Calculated properties

Formula; Space group; Case; Functional; Remark; Result; experimental value
TaWV2S8; Pmm2; +2.4% biaxial strain in the (010) plane; rVV10; -; "density of states within about 0.4 eV of the Fermi energy 0.474 states/eV per atom; spin polarization near the Fermi level -14.96 %; largest atomic spin magnetic moment 1.127 μ_B; strain energy 14.72 meV/atom; mean in-plane normal stress in the tension-positive convention 5.046 GPa"; -
Ti2WMoS2Se6; Pmm2; +2% biaxial strain in the (010) plane, other dimensions held; v2-sregTM; -; density of states within about 0.4 eV of the Fermi energy 0.560 states/eV per atom; -
FeBiO4; Cmmm; -; DFT (PBEsol); -; "density of states within about 0.4 eV of the Fermi energy 0.453 states/eV per atom; spin polarization near the Fermi level -42.20 %; largest atomic spin magnetic moment 2.186 μ_B"; -
Ti6MoWGe4; C2/m; -; r2SCAN+SOC; -; density of states within about 0.4 eV of the Fermi energy 0.663 states/eV per atom; -
WHfMo2S8; P-6m2; on the lattice of WTiMo2S8; r2SCAN+D3(BJ); -; density of states within about 0.4 eV of the Fermi energy 0.098 states/eV per atom; -
HfGe; Fm-3m; -; MGGAC; -; density of states within about 0.4 eV of the Fermi energy 0.212 states/eV per atom; -
Y6AgAu3In2; I4mm; -; r2SCAN meta-GGA; -; "density of states within about 0.4 eV of the Fermi energy 0.609 states/eV per atom; maximum zone-centre vibrational frequency of the computational cell 174.9 cm^-1; mixing energy relative to Y3Ag2In and Y3Au2In in the P4/mmm structure -2.922 meV/atom"; -
VTaCN; P31m; -; DFT-LDA; -; density of states within about 0.4 eV of the Fermi energy 0.461 states/eV per atom; -
YRh2Ga2C; Fmmm; -; WC; -; density of states within about 0.4 eV of the Fermi energy 0.606 states/eV per atom; -
Ba2CuAu; P6_3/mmc; -; r2SCAN+SOC; -; "density of states within about 0.4 eV of the Fermi energy 0.753 states/eV per atom; mixing energy relative to BaCu and BaAu in the P63/mmc structure -50.27 meV/atom"; -
Ti4NbMo3N4; I4mm; -; r2SCAN meta-GGA; -; "density of states within about 0.4 eV of the Fermi energy 0.521 states/eV per atom; maximum zone-centre vibrational frequency of the computational cell 648.1 cm^-1"; -
Al3Si2N3O4; I-4m2; -; HSE06 hybrid DFT; -; density of states within about 0.4 eV of the Fermi energy 0.075 states/eV per atom; -
monoclinic wolframite-type CuWO4; P2/c; +3% biaxial strain in the (010) plane; DFT-LDA; not the ground state; "density of states within about 0.4 eV of the Fermi energy 0.279 states/eV per atom; spin polarization near the Fermi level -14.38 %; largest atomic spin magnetic moment 0.502 μ_B"; unstrained CuWO4 (P-1): ordered moment 0.67 μB (for Cu)
Co3NiSi8; Pm-3m; +3% biaxial strain in the (110) plane; HSE06 hybrid DFT; -; "density of states within about 0.4 eV of the Fermi energy 0.243 states/eV per atom; strain energy 17.09 meV/atom; mean in-plane normal stress in the tension-positive convention 7.357 GPa"; -
Ga2BiSbSe8; Cmmm; -; optB86b-vdW; -; density of states within about 0.4 eV of the Fermi energy 0.753 states/eV per atom; -
CaCdCu4O6; Pmm2; -3% biaxial strain in the (100) plane; PBEsol+D3(BJ); -; density of states within about 0.4 eV of the Fermi energy 0.296 states/eV per atom; -
La2NiRhGe6; Amm2; -; DFT-LDA; -; density of states within about 0.4 eV of the Fermi energy 0.333 states/eV per atom; -
ZrPdAuAl; Imm2; -; r2SCAN+SOC; -; density of states within about 0.4 eV of the Fermi energy 0.432 states/eV per atom; -
Sr4InGa5Si2; Imm2; on the lattice of Ba4InGa5Si2; optB86b-vdW; -; density of states within about 0.4 eV of the Fermi energy 0.406 states/eV per atom; -
V2Te; P4/nmm; -; HSE06+D3(BJ); -; density of states within about 0.4 eV of the Fermi energy 0.523 states/eV per atom; -
Ti6Nb2VZn3; Cmmm; +1.2% biaxial strain in the (001) plane; r2SCAN meta-GGA; -; "density of states within about 0.4 eV of the Fermi energy 1.270 states/eV per atom; strain energy 2.244 meV/atom; mean in-plane normal stress in the tension-positive convention 1.603 GPa"; -
Ru4ZrGe3; Im-3m; -; HSE06 hybrid DFT; -; "density of states within about 0.4 eV of the Fermi energy 0.161 states/eV per atom; polycrystalline shear modulus in the Voigt-Reuss-Hill approximation 103.0 GPa; isotropic Young's modulus in the Voigt–Reuss–Hill (VRH) scheme 270.7 GPa; maximum zone-centre vibrational frequency of the computational cell 293.6 cm^-1; mixing energy relative to RuGe and RuZr in the Pm-3m structure -58.87 meV/atom; VRH Poisson's ratio 0.314"; -
Hf4ZrS9Te; P3m1; -; HSE03; -; density of states within about 0.4 eV of the Fermi energy 0.162 states/eV per atom; -
MgScCo4; F-43m; -; DFT (PBEsol); -; "density of states within about 0.4 eV of the Fermi energy 1.147 states/eV per atom; spin polarization near the Fermi level -51.61 %; polycrystalline shear modulus in the Voigt-Reuss-Hill approximation 54.86 GPa; isotropic Young's modulus in the Voigt–Reuss–Hill (VRH) scheme 145.9 GPa; single-crystal elastic constant C11 194.7 GPa; single-crystal elastic constant C12 117.5 GPa"; -
ZrTiNi4Si4; Cmmm; -; AM05; -; "density of states within about 0.4 eV of the Fermi energy 0.652 states/eV per atom; mixing energy relative to ZrNi2Si2 and TiNi2Si2 in the I4/mmm structure 9.657 meV/atom"; -
Hf3WO8; Immm; -; MS-B86bl; -; density of states within about 0.4 eV of the Fermi energy 0.507 states/eV per atom; -
Ta2ZnAl; Amm2; -; AM05; -; density of states within about 0.4 eV of the Fermi energy 0.470 states/eV per atom; -
Ti3Si3Mo2Ru4; I4/mmm; -; MS0; -; "density of states within about 0.4 eV of the Fermi energy 0.512 states/eV per atom; mixing energy relative to Ti3MoRu2 and Si3MoRu2 in the P4/mmm structure -150.8 meV/atom"; -
Cu3BiSe4; I-42m; -; r2SCAN+rVV10; -; density of states within about 0.4 eV of the Fermi energy 0.555 states/eV per atom; -
VTa4HfC6; P-3m1; -; r2SCAN meta-GGA; -; density of states within about 0.4 eV of the Fermi energy 0.340 states/eV per atom; -
In4NSb3; Pmm2; -; DFT (PBEsol); -; density of states within about 0.4 eV of the Fermi energy 0.199 states/eV per atom; -
Ta3NbTi2C6; P3m1; -; OFR2; -; density of states within about 0.4 eV of the Fermi energy 0.314 states/eV per atom; -